Simulation summary

We ran r²SCAN on ordered In0.75Al0.25N in Cm and found that its volume is 14.2 Å^3/atom.

We ran r²SCAN on MgAgF3 in R-3c and found that its volume is 11.9 Å^3/atom.

When Sc4Mg in C2/m is calculated with r2SCAN+rVV10, the volume is 24.3 Å^3/atom.

We ran r²SCAN on Mo11CoSi24 in P1 and found that its volume is 13.2 Å^3/atom.

When Cs2PSe5 in P-1 is calculated with r2SCAN+rVV10, the volume is 34.6 Å^3/atom.

When Ir5Sc in Cmmm is calculated with r²SCAN, the volume is 14.8 Å^3/atom.

When AgTe5 in Cmcm is calculated with r²SCAN, the volume is 30.0 Å^3/atom.

We ran r²SCAN on ZnLiKTe2 in I-4m2 and found that its volume is 28.7 Å^3/atom.

We ran r2SCAN+rVV10 on SbSe2 in C2/m and found that its volume is 27.5 Å^3/atom.

We ran r²SCAN on Pd6Mg5Sc in P2/m and found that its volume is 16.1 Å^3/atom.

When V20Si3C8Cl in P422 (NM calculation) is calculated with r²SCAN, the volume is 10.6 Å^3/atom.

When SmLiSe2 in I41/amd is calculated with r2SCAN+rVV10, the volume is 24.1 Å^3/atom.

We ran r²SCAN on Ti5Sn2N3 in R-3m and found that its volume is 13.3 Å^3/atom.

When CdRe2Ti3 in P4/mmm is calculated with r²SCAN, the volume is 16.3 Å^3/atom.

We ran r²SCAN on Ni7P4 in P-6m2 and found that its volume is 11.3 Å^3/atom.

We ran r2SCAN+rVV10 on AlPt2Mg4Si in P-6m2 and found that its volume is 17.1 Å^3/atom.

In the lab, AgSbS2 (Cc) shows a volume of 23.17 Å³/atom (diffraction). When monoclinic silver antimony sulfide in Cc (NM calculation) is calculated with r²SCAN, the volume is 22.6 Å^3/atom.

We ran r2SCANh on ordered Ba0.875Sr0.125SnO2 in P1 and found that its volume is 19.4 Å^3/atom.

We ran r²SCAN on RuTh in Cmcm and found that its volume is 22.3 Å^3/atom.

Experiment gives FeSn2 (I4/mcm) a volume of 18.92 Å³/atom (295 K, diffraction). When FeSn2 in I4/mcm is calculated with GGA-PBEsol, the volume is 18.1 Å^3/atom.

When HfNiTe2 in Cmce is calculated with r2SCAN+rVV10, the volume is 24.4 Å^3/atom.

We ran r²SCAN on Cd4Au2K in P42/mnm and found that its volume is 23.5 Å^3/atom.

In experiments on NiTa2O6 (P42/mnm), the volume is 11.33 Å³/atom (diffraction). We ran r2SCAN+U on trirutile-type nickel tantalate and found that its volume is 11.3 Å^3/atom.

We ran LDA on AlZr2C MAX phase in P63/mmc and found that its volume is 16.7 Å^3/atom.

When CuZn3InS5 in P1 is calculated with r²SCAN, the volume is 20.2 Å^3/atom.

We ran r2SCAN+U+rVV10 on MnCs2Cl5 in P4/mmm and found that its volume is 32.3 Å^3/atom.

As measured, PdTe2 (P-3m1) has a volume of 23.90 Å³/atom (113 K, diffraction). When PdTe2 in P-3m1 (no spin) is calculated with r2SCAN+rVV10, the volume is 24.5 Å^3/atom.

When YZrF7 in P21 is calculated with r²SCAN, the volume is 15.5 Å^3/atom.

When Al11GaMg17 in Cm is calculated with r²SCAN, the volume is 19.7 Å^3/atom.

When BeMgSi2P4 in I-42m is calculated with r2SCAN+rVV10, the volume is 18.5 Å^3/atom.

When SnZnSbAs in Cc is calculated with r2SCAN+rVV10, the volume is 27.9 Å^3/atom.

We ran r²SCAN on Fe2Zn5 in C2/m and found that its volume is 13.3 Å^3/atom.